Simulation summary

[GGA-PBE] tetragonal Sc₂MnCo (space group #139): formation enthalpy = -0.07 eV per atom
[r²SCAN] rhombohedral Ta₃V₃IrAu (space group #146): formation enthalpy = -0.29 eV per atom
[r²SCAN+U] ReO3-type UO₃: formation enthalpy = -3.13 eV per atom; vs measured: formation enthalpy -3.133 eV/atom (δ, 298.15 K)
[r²SCAN] tetragonal MnFe₇N (space group #119): formation enthalpy = -0.01 eV per atom
[r²SCAN] lorandite (TlAsS₂): formation enthalpy = -0.33 eV per atom
[r²SCAN] Ti2TaZnC2 (space group P63/mmc): formation enthalpy = -0.72 eV per atom
[r²SCAN] Hf2NiAsP (space group P63/mmc): formation enthalpy = -1.10 eV per atom
[r²SCAN+rVV10] orthorhombic CsAu₃S₂ (space group #63): formation enthalpy = -0.47 eV per atom
[r²SCAN+U] monoclinic Na₂Ni₃O₅ (space group #12): formation enthalpy = -1.29 eV per atom
[r²SCAN+rVV10] orthorhombic KCu₃Te₃ (space group #71): formation enthalpy = -0.36 eV per atom
[r²SCAN] hexagonal LuAcBe₂Si₂ (space group #194): formation enthalpy = -0.56 eV per atom
[GGA-PBE] FeF4 (space group Im-3): formation enthalpy = -1.91 eV per atom
[r²SCAN+D3] trigonal CuScS₂ (space group #156): formation enthalpy = -1.51 eV per atom
[GGA-PBE] cubic Cu₂Be₃S₄ (space group #215): formation enthalpy = -0.58 eV per atom
[GGA-PBE] orthorhombic ReB (space group #63): formation enthalpy = -0.08 eV per atom
[r²SCAN] orthorhombic RbEuCl₃ (space group #62): formation enthalpy = -2.55 eV per atom
[r²SCANh] monoclinic BiHfO₃Br (space group #12): formation enthalpy = -2.46 eV per atom
[r²SCAN+rVV10] tetragonal RbInSb₂ (space group #138): formation enthalpy = -0.40 eV per atom
[r²SCAN+rVV10] tetragonal Rb₂PtI₆ (space group #128): formation enthalpy = -0.91 eV per atom
[GGA-PBE] orthorhombic LiVWO₆ (space group #40): formation enthalpy = -2.23 eV per atom
[r²SCAN+rVV10] triclinic H₅P₃O₁₀ (space group #1), treated as non-magnetic: formation enthalpy = -1.78 eV per atom
[r²SCAN] orthorhombic Cs₂TeO₄ (space group #62): formation enthalpy = -1.53 eV per atom
[HSE] layered perovskite K₂MgF₄: formation enthalpy = -3.24 eV per atom
[GGA-PBE] TaIr (space group Pmma): formation enthalpy = -0.56 eV per atom
[r²SCAN+rVV10] monoclinic LuPS₄ (space group #14): formation enthalpy = -1.17 eV per atom
[r²SCAN] Rb2Ba4S5 (space group P-3m1), no spin: formation enthalpy = -2.04 eV per atom
[r²SCAN] rhombohedral Sm₂Mg₃In (space group #166): formation enthalpy = -0.30 eV per atom
[r²SCAN+rVV10] monoclinic K₂PdCl₄ (space group #12): formation enthalpy = -1.63 eV per atom; vs measured: K2PdCl4 (P4/mmm): formation enthalpy -1110 kJ/mol (298.15 K, National Bureau of Standards selected thermochemical value)
[r²SCAN+rVV10] rhombohedral Rb₂KAuSe₂ (space group #160): formation enthalpy = -1.07 eV per atom
[r²SCAN] rhombohedral Tl₂O (space group #166): formation enthalpy = -0.67 eV per atom; vs measured: formation enthalpy -167 kJ/mol (298 K, Kubaschewski thermochemical tables)
[r²SCAN] tetragonal CaYbAs (space group #139): formation enthalpy = -1.07 eV per atom
[r²SCAN] cubic W₃Co₂Si (space group #227): formation enthalpy = -0.08 eV per atom